monoclinic SrGa(HAsO4)(AsO4)·2H2O in P21, spin-restricted
functional: r2SCAN+rVV10
enthalpy of formation: -1.61 eV atom⁻¹

orthorhombic ordered GeTe0.25Se0.75 in Pmn21
functional: r2SCAN+rVV10
enthalpy of formation: -0.13 eV atom⁻¹

tetragonal Pt7ScBa2As3 in I-4m2
functional: r2SCAN meta-GGA
enthalpy of formation: -0.95 eV atom⁻¹

monoclinic Zr2NiTe4 in Cm
functional: r2SCAN+rVV10
enthalpy of formation: -0.88 eV atom⁻¹

rhombohedral V4Sr4O11 in R-3m
functional: r2SCAN meta-GGA
enthalpy of formation: -2.95 eV atom⁻¹

orthorhombic Cu2GeTeS2 in Imm2
functional: r2SCAN meta-GGA
enthalpy of formation: -0.30 eV atom⁻¹

alpha-FeLiPO4
functional: r2SCAN+rVV10
enthalpy of formation: -2.25 eV atom⁻¹
experimental value: formation enthalpy = -1616 kJ/mol, or -2.393 eV/atom (high-temperature drop calorimetry)

CuMg2InS4 in Pmn21
functional: r2SCAN meta-GGA
enthalpy of formation: -1.14 eV atom⁻¹